DFT results

r2SCAN+rVV10 predicts that rock-salt InSe [Fm-3m] has a magnetic moment of 0.00 μB/atom.
r2SCAN gives TiSe2O6 [P-3] a magnetic moment of 0.00 μB/atom.
r2SCAN+rVV10 predicts that SnPbSe2 [R-3m] has a magnetic moment of 0.00 μB/atom.
r2SCAN predicts that Sr2CeTa2N6 [I4/mmm] (remark: without LO-TO splitting) has a highest zone-center phonon of 850 cm-1.
r2SCAN gives SnZnAg2S4 [I-4] a computed band gap of 0.96 eV.
r2SCAN predicts that AuAgMn3 [I4mm] has a largest atomic moment of 4.13 μB, a magnetisation of 0.00 T, a size of the spin polarisation at Fermi level of 0.0 % and a lead of parallel spins over the best other order of -256 meV per magnetic atom.
r2SCAN+rVV10 gives Be2BP5O16 [P2] a volume of 11.4 Å³/atom.
r2SCAN gives Li2GeO3 [Cmc21] a largest coupling of a longitudinal thickness vibration of 11.3 %, a largest longitudinal piezoelectric strain coefficient of 11.0 pC/N, a largest longitudinal piezoelectric stress coefficient of 1.09 C/m², a largest transverse coefficient e31,f of a clamped film of 0.74 C/m², a largest longitudinal piezoelectric voltage coefficient of 135.5 mV m/N and a largest harvesting figure e31,f²/ε of 7.4 GPa.
r2SCAN predicts that CsBa2Nb3O10 [P4/mmm] has a density of 5.63 g/cm³, an energy above competing phases of -9 meV/atom and a cohesive energy of 6.33 eV/atom.
r2SCAN gives Li2Se [Pnma] a volume of 16.8 Å³/atom. Experiment gives Li2Se (Fm-3m) a volume of 18.05 Å³/atom (diffraction).
r2SCAN+D4 gives P4N4Cl8 [I-42m] a formation energy of -0.74 eV/atom. As measured, P4N4Cl8 (phase not stated) has a formation enthalpy of -259.2 kcal/mol, or -0.7025 eV/atom (relative to white phosphorus).
HSE06 predicts that KPO2Br2 [C2/c] has a computed least direct gap of 4.92 eV.
r2SCAN gives Cd2LaBaGe2 [P-3m1] a lowest plasma frequency of any direction of 0.86 eV, a highest plasma frequency of any direction of 2.68 eV, a root-mean-square Fermi velocity of 3.14 10⁵ m/s, a resistivity times mean free path of 33.2 10⁻¹⁶ Ω m², a resistivity times mean free path, along the best axis of 23.8 10⁻¹⁶ Ω m² and a resistivity times mean free path, along the worst axis of 159.6 10⁻¹⁶ Ω m².
r2SCAN gives Ca2C [C2/m] a magnetic moment of 0.00 μB/atom.
PBEsol gives BeLi2Si [P63/mmc] a phonon-limited resistivity at 300 K along the best direction of 14.45 μΩ cm, a ratio of the highest to the lowest resistivity by direction of 3.99, a phonon-limited resistivity at 77 K by Ziman's formula of 1.13 μΩ cm, a rise of the phonon-limited resistivity with temperature at 300 K of 0.48 % per K, a Drude lifetime of the electrons at 300 K of 29.7 fs and a plasma energy in PBEsol of 2.92 eV.
r2SCAN+rVV10 predicts that SiO2 [I-4m2] has a formation energy of -3.02 eV/atom. In experiments on SiO2 (α), the formation enthalpy is -910.7 kJ/mol (single crystal, 298.15 K, calorimetry).